First-principles data

| Crystal | Space group | Case | experiment | Method | Remark | Result |
|---|---|---|---|---|---|---|
| SnGe3Pb6 | I-4m2 | - | - | v2-sregTM | - | mean density of states in a window of roughly ±0.2 eV centred on E_F 0.207 states/eV per atom |
| Ba2In | P-62m | - | - | HSE12 | - | C11 0.78 GPa; C12 38.81 GPa; C13 11.15 GPa; C33 30.59 GPa; C44 13.82 GPa |
| Xe | P63/mmc | at 3 GPa | - | rVV10 | - | minimum optical phonon frequency ω_min at the Γ point (imaginary modes negative) 40.70 1/cm |
| K2Ag2TiS4 | C222 | C222 configuration, 100% heteroatomic pairs | - | r2SCAN meta-GGA | - | a-axis lattice constant 5.937 angstrom; cell length b 12.97 angstrom; unit-cell edge length c 5.904 angstrom; mass per unit volume 3.433 g/cc; mean nearest-neighbor separation 2.582 angstrom |
| Sc3SbIn2F14 | Imm2 | at 10 GPa | - | DFT-LDA | - | calculated smallest direct gap 3.544 eV |
| La2Mo2Al2C | C2/m | fixed La2Fe2Al2C cell | - | r2SCAN meta-GGA | - | mean density of states in a window of roughly ±0.2 eV centred on E_F 0.802 states/eV per atom |
| ZrMnCoSn | F-43m | - | - | HISS | - | calculated E_gap 1.29 eV |
| RhCo5Ni4 | P3m1 | under biaxial strain of -2.25% in the (0001) plane | - | DFT (PBEsol) | - | net spin moment 1.13 Bohr magnetons per atom |
| Nb3Au2 | I4/mmm | under biaxial strain of +1% in the (001) plane, other dimensions fixed | - | r2SCAN meta-GGA | - | calculated E_gap 0.00 eV |
| Na2NiPbO4 | P2/m | - | - | BEEF-vdW | - | net spin moment 0.25 Bohr magnetons per atom |
| CoCu3Al6 | P3m1 | - | - | vdW-DF-C09 | - | mean density of states in a window of roughly ±0.2 eV centred on E_F 0.188 states/eV per atom |
| C10H6Cl2N2S2 | P-1 | at 2 GPa | C10H6Cl2N2S2 (P-1) at ambient pressure: volume = 12.72 Å³/atom (153 K, diffraction) | r2SCAN+D3(BJ) | - | atomic volume 11.1 Å³ per atom |
| Ti3Al | P63/mmc | -2.4% biaxial strain in the (10-10) plane | unstrained Ti3Al (P63/mmc): volume = 16.72 Å³/atom (300 K, diffraction) | r2SCAN meta-GGA | - | atomic volume 16.1 Å³ per atom |
| CdGeAl2O5 | P3m1 | - | - | rev-vdW-DF2 | - | calculated E_gap 1.28 eV |
| C4Te6 | P2_1/c | - | - | HSE06+D3(BJ) | doubtful | harmonic average of the effective mass of holes over crystal directions 1.137 mₑ |
| MoNi7 | Fm-3m | - | - | MS-PBEl | doubtful | atomic volume 11.1 Å³ per atom |
| Pt4Ag3Sn | I4/mmm | +2.4% biaxial strain in the (110) plane | - | DFT (PBEsol) | - | calculated E_gap 0.00 eV |
| Mg2PtAl | P63/mmc | - | - | HSE06 hybrid DFT | without LO-TO splitting | top zone-centre optical mode 338 1/cm |
| Co4P4Se3S | R3 | +3% biaxial strain in the (11-20) plane | - | PET-OMAD-S (machine-learned potential) | - | total energy per atom referenced to zero strain 23.71 meV per atom; avg. in-plane stress (+ = tension) 8.843 GPa |
| MoCu5 | P-62m | on the lattice of MoPd5 | - | r2SCAN meta-GGA | - | incompressibility 52 GPa |
| Mo2GeSe6 | C2/m | - | - | r2SCAN+rVV10 | - | mass per unit volume 6.173 g/cc; mean nearest-neighbor separation 2.517 angstrom; a-axis lattice constant 14.47 angstrom; cell length b 3.374 angstrom; unit-cell edge length c 8.757 angstrom; cell angle beta (conventional cell) 111.7 ° |
| GaBP2 | P3m1 | under biaxial strain of +0.8% in the (11-20) plane | - | GW (G0W0 from r2SCAN) | - | calculated smallest direct gap 1.340 eV |
| HfZr2S3Te3 | Cm | external pressure of 1.5 GPa | - | r2SCAN+D3(BJ) | - | atomic volume 25.7 Å³ per atom |
| TaMnNiRh | I-4m2 | - | - | DFT (PBEsol) | - | incompressibility 221 GPa |